Calculations on Cd4 Hg1 Te5 (R3m) (+1.6% biaxial strain in the (0001) plane, other dimensions held) with DFT-PBEsol (remark: doubtful: the gap is so narrow that the bands may be crossed or inverted) yield a calculated minimum direct band gap of 0.119 eV. In the lab, unstrained Cd4 Hg1 Te5 (alloy, F-43m) shows a band gap of 1.05 eV (300 K, optical transmission).
Calculations on MgSn5O6 (P4mm) with revPBE+D3 (remark: doubtful: it includes the strain energy of another functional's geometry) yield an enthalpy of formation of -1.35 eV atom⁻¹.
Calculations on Al2 As1 P1 (P-4m2) with GW (G0W0 from PBE) yield a calculated E_gap of 1.92 eV.
With PET-OMat-S (machine-learned potential), we obtain for C5 Si3 (P-43m) (remark: without LO-TO splitting) a highest phonon wavenumber at q = 0 (without LO–TO splitting) of 877 1/cm.
With RPBE, we obtain for rock salt ZrN (-1.5% biaxial strain in the (001) plane) an electronic DOS in a window of about ±0.2 eV centered on the Fermi energy of 0.339 states/eV per atom, a Fermi velocity averaged over the Fermi surface of 9.926 10⁵ m/s, a ΔE vs. the undeformed cell of 10.21 meV per atom and a mean biaxial stress (tension positive) of -9.206 GPa.
With DFT-PBEsol, we obtain for Au1 Cd1 Pb8 (C222) a mass per unit volume of 11.30 g cm⁻³, a mean nearest-neighbour distance of 2.958 Å, an a of 6.933 Å, a b lattice parameter of 11.98 Å, a c lattice constant of 6.961 Å and a ⟨d⟩ from the Pb site to its 4 NNs of 3.113 Å.
With DFT-PBE, we obtain for TiCr2Si6 (C222) an enthalpy of formation of -0.38 eV atom⁻¹.
With DFT-PBE, we obtain for InAlN2 (P-6m2) an orientationally averaged effective hole mass (harmonic average) of 0.607 mₑ.